## monoclinic Pb(OH)Cl (space group C2/m, No. 12)
r²SCAN+rVV10 results
mean atomic volume: 17.3 A^3/atom
experimental value: volume 17.49 Å³/atom (diffraction)

## monoclinic Li₅TaO₅ (space group C2/m, No. 12)
DFT-r2SCAN results
specific isochoric heat capacity c_v at T = 298 K: 0.685 J/g·K

## monoclinic Nb₂PdS₆ (space group C2/m, No. 12), hole transport
r²SCAN + SOC results
remark: The undoped crystal's own electrons and holes change the coefficient by 10 μV/K or more up to 10²⁰ per cm³ at 300 K, up to 10²⁰ at 600 K and up to 10²¹ at 900 K, and the second set's often at heavier doping and lower temperature too. Those values, of which some even have their sign reversed, hang on the overlap, and on giving electrons and holes the same relaxation time. r2SCAN can close a real gap. HSE06 gives these bands a gap of 0.01 eV
S (300 K, doping 1e+18 cm⁻³): -19 μV K⁻¹
S (300 K, doping 1e+19 cm⁻³): -19 μV K⁻¹
S (300 K, doping 1e+20 cm⁻³): -20 μV K⁻¹
S (300 K, doping 1e+21 cm⁻³): 10 μV K⁻¹

## AuSiAs (space group C2), electrons
r²SCAN + SOC results
remark: The undoped crystal's own electrons and holes change the coefficient by 10 μV/K or more up to 10¹⁸ per cm³ at 600 K and up to 10¹⁹ at 900 K, and the second set's often at heavier doping and lower temperature too. Those values hang on the gap, and on giving electrons and holes the same relaxation time. r2SCAN usually makes a gap too narrow. HSE06 gives these bands a gap of 0.78 eV
S (300 K, doping 1e+18 cm⁻³): -515 μV K⁻¹
S (300 K, doping 1e+19 cm⁻³): -324 μV K⁻¹
S (300 K, doping 1e+20 cm⁻³): -158 μV K⁻¹
S (300 K, doping 1e+21 cm⁻³): -45 μV K⁻¹

## monoclinic GaNbO₄ (space group P2/c, No. 13)
DFT-r2SCAN results
temperature coefficient of the conduction band edge at room temperature (fixed lattice): -0.20 meV/K
zero-point renormalization of the conduction band minimum at fixed lattice parameters: -212 meV
CBM renormalization at room temperature without thermal expansion: -239 meV

## tetragonal TbSF (space group P4/nmm, No. 129), hole transport
r²SCAN + SOC results
S (300 K, doping 1e+18 cm⁻³): 497 μV K⁻¹
S (300 K, doping 1e+19 cm⁻³): 303 μV K⁻¹
S (300 K, doping 1e+20 cm⁻³): 138 μV K⁻¹
S (300 K, doping 1e+21 cm⁻³): 53 μV K⁻¹

## HfCoP (space group Pnma)
r²SCAN + SOC results
remark: The undoped crystal's own electrons and holes change the coefficient by 10 μV/K or more up to 10²¹ per cm³ at 300 K, up to 10²¹ at 600 K and up to 10²¹ at 900 K, and the second set's often at heavier doping and lower temperature too. Those values, of which some even have their sign reversed, hang on the overlap, and on giving electrons and holes the same relaxation time. r2SCAN can close a real gap. HSE06 gives these bands no gap
ratio of a-axis electrical conductivity to relaxation time at room temperature without doping: 11 ×10¹⁸ per Ω m s
ratio of a-axis electrical conductivity to relaxation time at 600 K without doping: 13 ×10¹⁸ per Ω m s
ratio of a-axis electrical conductivity to relaxation time at 900 K without doping: 16 ×10¹⁸ per Ω m s
b-axis electrical conductivity per relaxation time σ/τ of the undoped material at room temperature: 22 ×10¹⁸ per Ω m s
b-axis electrical conductivity per relaxation time σ/τ of the undoped material at 600 K: 32 ×10¹⁸ per Ω m s
b-axis electrical conductivity per relaxation time σ/τ of the undoped material at 900 K: 43 ×10¹⁸ per Ω m s

## CaAl2O(BO3)2 (space group R-3c)
DFT-r2SCAN results
linear thermal expansion coefficient α_a at room temperature: -0.6 ppm/K
axial thermal expansivity (1/b)(db/dT) at room temperature: -0.6 ppm/K
lattice thermal expansion coefficient (1/c)(dc/dT) at room temperature: 1.2 ppm/K

## BaHfSeS2 (space group P4/mmm)
r²SCAN+rVV10 results
remark: has imaginary modes; without LO-TO splitting
highest Γ-point phonon frequency: 333 1/cm

## ErCu3O2(SeO3)2Cl (space group Pmmn)
DFT-r2SCAN results
mean vibrational wavenumber of the Er sublattice: 118 1/cm
mean vibrational wavenumber of the Cu sublattice: 201 1/cm
mean vibrational wavenumber of the Se sublattice: 262 1/cm
mean vibrational wavenumber of the Cl sublattice: 93 1/cm
mean vibrational wavenumber of the O sublattice: 454 1/cm

## hexagonal NaNd₃GeS₇ (space group P6₃, No. 173)
DFT-r2SCAN results
low-frequency dielectric constant: 15.4

## orthorhombic BaPr₂Ti₃O₁₀ (space group Cmcm, No. 63)
DFT-r2SCAN results
E_f: -3.52 eV/atom